Simulation summary

ordered Ta0.75Nb0.25Co2 [P-4m2], Mo_Ta (next to 12 Co and 4 Ta), 1 out of 6 | LDA | near-Fermi-level density of states (DOS, window half-width ≈ 0.4 eV) 1.610 states/eV per atom | total spin magnetic moment of the cell 0.095 Bohr magnetons | largest atomic spin magnetic moment 0.008 Bohr magnetons
CdZn6S7 [R3m], Hg substituting for Zn (site 2 of 6), 1 in 18 | r²SCAN+D4 | energy of substitution 1.63 eV
GeSi8C [Cm], neutral Si_Ge, 60-atom cell, chemical potentials of the pure elements | HSE (remark: doubtful: it includes the strain energy of another functional's geometry) | E_f -0.08 eV
Zn3CoF8 [C2/m] | GGA-PBEsol (remark: doubtful) | hole conductivity effective mass (directional harmonic mean) 8.889 m_0
ZrIr2Zn [Fm-3m] | r²SCAN+SOC | near-Fermi-level density of states (DOS, window half-width ≈ 0.2 eV) 0.102 states/eV per atom
(10-11) Co2CuSn4 surface [R-3m], thickness t = 10.5 Å | r²SCAN | average distance from each atom to its closest neighbor 2.559 Å | slab thickness between the outermost nuclei 9.061 Å | separation of the closest pair of atoms 2.512 Å
(001) InVO4-V surface, thickness t = 9.8 Å | GGA-PBEsol | specific surface energy 0.96 J m⁻²
Ag3Sn [I4/mmm] | PET-MAD-S 1.6 (machine-learned potential) | enthalpy of formation 0.04 eV/atom; vs measured: Ag3Sn (Pmmn): formation enthalpy = -18.8 kJ/mol (extrapolated from measurements at 327 to 427 K, at 298 K, by electromotive force measurements)
NiAl2, (100) film, about 13 Å thick ({111} on the underlying cubic axes), with Ga for the outermost Al | GGA-PBEsol (remark: doubtful) | near-Fermi-level density of states (DOS, window half-width ≈ 0.2 eV) 0.555 states/eV per atom
InSb5Se4Te5, neutral Sb_Se (site 1 of 4) in a sheet, cell size N_atoms = 30 | MS1 (remark: doubtful) | workfunction 4.92 eV
Au4ZnHgGe2S8 [Pm] | PBEsol+D3 (remark: doubtful: it includes the strain energy of another functional's geometry) | enthalpy of formation -0.19 eV/atom
NiTa2Se6 [C2/m], two-dimensional crystal, 2L | HSE06+D3(BJ) (remark: doubtful) | workfunction 5.23 eV
HfNi2ZnAl4 [I4/mmm], neutral V_Hf, 32-atom cell, chemical potentials of the pure elements | GGA-PBEsol | E_f 2.67 eV
MgAlInSnO6 [R3] | DD-r²SCANH | theoretical band gap Eg 5.47 eV
Pt5Pd3 [P4/mmm] | MACE-MPA-0 (machine-learned potential) | single-crystal elastic constant C44 77.73 GPa | polycrystalline Poisson's ratio ν (Hill average) 0.376 | polycrystalline longitudinal sound velocity 4.106 km/s | transverse sound velocity vt of the polycrystalline aggregate 1.832 km/s | Debye temperature from elastic constants 246.7 K
A15 Mo3Pt, Ga_Pt, 1 out of 8 | GGA-PBEsol | near-Fermi-level density of states (DOS, window half-width ≈ 0.4 eV) 0.924 states/eV per atom
K2CdGeO4 [I-4], (100) surface, 11.8 Å film | r²SCAN+D3(BJ)-ATM | CBM depth below vacuum 3.25 eV
Pb2SnS2Se [Pm], neutral Pb vacancy (site 3 of 4), 24-atom cell | r²SCAN | mean outward relaxation of the nearest neighbours around the defect 0.087 Å | maximum host-atom displacement 0.544 Å
Cs2NiCl5 [I4mm], neutral Cl vacancy (site 2 of 2), 32-atom cell, from the pure elements | N12 (remark: doubtful: it includes the strain energy of another functional's geometry) | E_f 0.63 eV
LiNbO3-type ZnSnO3, Pd_Zn, 1 out of 8 | optB86b-vdW (remark: doubtful: it includes the strain energy of another functional's geometry) | energy of substitution 3.52 eV
ScAgH4Cr2O10 [P-1], neutral H_i, cell size N_atoms = 36 | r²SCAN+rVV10 | total spin magnetic moment of the cell 1 Bohr magnetons
Rb2MoO4 [C2/m], Cl substituting for O (site 1 of 3), 1 in 16 | r²SCAN | theoretical maximum bandgap in the neighbourhood of the Fermi energy 3.132 eV | theoretical energy separation between the highest filled and lowest empty states 1.105 eV
Sr2Pd4As3 [I-4m2] | r²SCAN-L | near-Fermi-level density of states (DOS, window half-width ≈ 0.4 eV) 0.422 states/eV per atom
Cu2HgI4 [P-42m], S_I, 1 out of 16 | vdW-DF3-opt1 (remark: doubtful: it includes the strain energy of another functional's geometry) | energy of substitution 0.66 eV
(100) HfTiZnGa surface [I-4m2], thickness t = 6.2 Å | LDA | near-Fermi-level density of states (DOS, window half-width ≈ 0.2 eV) 1.239 states/eV per atom
Y3Ag8, film, in (001) orientation,, ~11 Å thick ({210} of the parent cubic lattice) | HSE | theoretical band gap Eg 0.00 eV
InSn3 [I4/mmm], Ag substituting for In, 1 in 9 | LDA | energy of substitution 0.30 eV
SrMg5Bi4 [P-3m1], neutral Mg_Sr, 40-atom cell, chemical potentials of the pure elements | PET-OMAD-S (machine-learned potential) | E_f 2.09 eV
fergusonite YNbO4 [C2/c], Ru_Nb, 1 out of 4 | r²SCAN | length of lattice vector a 7.001 Å | b-axis lattice constant 10.99 Å | lattice constant c 5.054 Å | average distance from the dopant site to its 4 nearest neighbors 1.866 Å | volume change per atom -0.704 %
ordered InSe0.5S0.5 [P-3m1], neutral V_In (next to 1 In and 3 Se), 32-atom cell, chemical potentials of the pure elements | r²SCAN+D3(BJ) | E_f 3.17 eV
Cu2HfS2Se [P-1], Br_Se, 1 out of 4 | r²SCAN | length of lattice vector a 3.752 Å | b-axis lattice constant 6.953 Å | lattice constant c 9.568 Å | average distance from the dopant site to its 6 nearest neighbors 2.951 Å | volume change per atom 1.815 %
La2ScPd4Sb3 [C222], Y_La, 1 out of 6 | rMS-RPBEl | near-Fermi-level density of states (DOS, window half-width ≈ 0.4 eV) 0.487 states/eV per atom